Calculated properties

| crystal | symmetry | case | functional | remark | result | lab value |
|---|---|---|---|---|---|---|
| NbWCO | P3m1 | - | GGA-PBEsol | - | density of states within about 0.2 eV of the Fermi level 0.824 states/eV per atom; mean Fermi velocity 2.091 10⁵ m/s | - |
| Sn2Si | P3m1 | - | GGA-PBEsol | doubtful | shear modulus (Hill average) 17.03 GPa; Young's modulus (Hill average) 45.69 GPa; elastic constant C11 71.17 GPa; elastic constant C12 48.85 GPa; elastic constant C13 23.10 GPa; elastic constant C33 99.43 GPa | - |
| tetragonal LaC₂ | - | +0.8% [001] uniaxial strain | MACE-MPA-0 (machine-learned potential) | - | volume 17.3 Å³/atom | unstrained LaC2 (I4/mmm): volume = 16.95 Å³/atom (diffraction) |
| orthorhombic TiMo | Cmmm | - | SevenNet-0 (machine-learned potential) | - | formation energy -0.27 eV/atom | - |
| galena (PbS) | Fm3̄m | - | DFT-LDA | - | volume 24.8 Å³/atom | volume = 26.06 Å³/atom (250 K, diffraction) |
| orthorhombic TiSiO₄ | Cmmm | -0.75% [100] uniaxial strain | r2SCAN0 | - | theoretical smallest direct gap 3.750 eV | - |
| cubic MgZnSc₄O₈ | F4̄3m | -1.2% [001] uniaxial strain | GLLB-SC | - | electron effective mass 0.58 m_e | - |
| orthorhombic NaNiF₃ | Cmcm | - | HSE | - | theoretical band gap 6.06 eV | - |
| B20 PtAl | - | at p = 6 GPa | GGA-PBE | doubtful | density of states within about 0.2 eV of the Fermi level 0.160 states/eV per atom | - |
| orthorhombic CoPt₂Ni | Pmm2 | - | MACE-MPA-0 (machine-learned potential) | - | lowest optical phonon at the zone centre (negative if imaginary) 91.23 cm⁻¹ | - |
| PbSb2O6 | P-31m | at 6 GPa | GGA-PBE | - | lowest optical phonon at the zone centre (negative if imaginary) 91.03 cm⁻¹; mean electronic relative permittivity 4.530; long-wavelength refractive index (mean over directions) 2.128 | PbSb2O6 (P-31m) at ambient pressure: refractive index = 1.92 (at 589 nm, along c, immersion in Cargille liquids) |
| hexagonal Cs₃AuTe | P6₃/mmc | at p = 4 GPa | GGA-PBEsol | - | volume 43.5 Å³/atom | - |
| Sn2GeSiO8 | P2/m | - | GGA-PBE | - | hole mass (harmonic mean over directions) 1.430 m_e | - |
| hexagonal GeSe | P6₃mc | - | rev-vdW-DF2 | - | volume 28.6 Å³/atom | GeSe (Pnma): volume = 22.91 Å³/atom (diffraction) |
| orthorhombic WMo₃Ag₂Pt₂ | Pmm2 | - | PET-OMat-S (machine-learned potential) | - | bulk modulus 222 GPa | - |
| trigonal SiSSe | P3m1 | - | PBE+D3(BJ) | - | lowest optical phonon at the zone centre (negative if imaginary) 178.0 cm⁻¹; mean electronic relative permittivity 8.597; long-wavelength refractive index (mean over directions) 2.932 | - |
| triclinic In₂Ga₂P₂SbAs | P1 | - | r²SCAN | doubtful: the gap is so narrow that the bands may be inverted | electron effective mass 0.06 m_e | - |
| CsPbI2Br | Pmmm | started as P21/m | WC | doubtful: it includes the strain energy of another functional's geometry | energy relative to the Pmmm structure -0.23 meV/atom | - |
| cubic Ti₃AlC | Pm3̄m | - | GGA-PBEsol | - | density of states within about 0.2 eV of the Fermi level 0.575 states/eV per atom; Drude plasma energy (mean over directions) 3.107 eV; resistivity times mean free path, ρλ (mean over directions) 15.90 10⁻¹⁶ Ω m² | - |
| orthorhombic InNa₃S₂ | Pmmm | - | r²SCAN | - | bulk modulus 23 GPa | - |
| hexagonal TaWTe₄ | P6̄m2 | - | rev-vdW-DF2 | - | lattice constant a 3.604 Å; lattice constant c 13.96 Å; density 9.251 g/cm³; mean distance to the nearest neighbour 2.770 Å | - |
| monoclinic ZrSi₂O₆ | C2 | -2% [100] uniaxial strain | HSE06@PBE | - | theoretical band gap 6.87 eV | - |
| hexagonal NiSe | - | at p = 2.5 GPa | PET-OMat-S (machine-learned potential) | without LO-TO splitting | highest zone-center phonon 233 cm-1 | - |
| CoZnO2 | P-4m2 | - | GGA-PBEsol | - | volume 11.4 Å³/atom | - |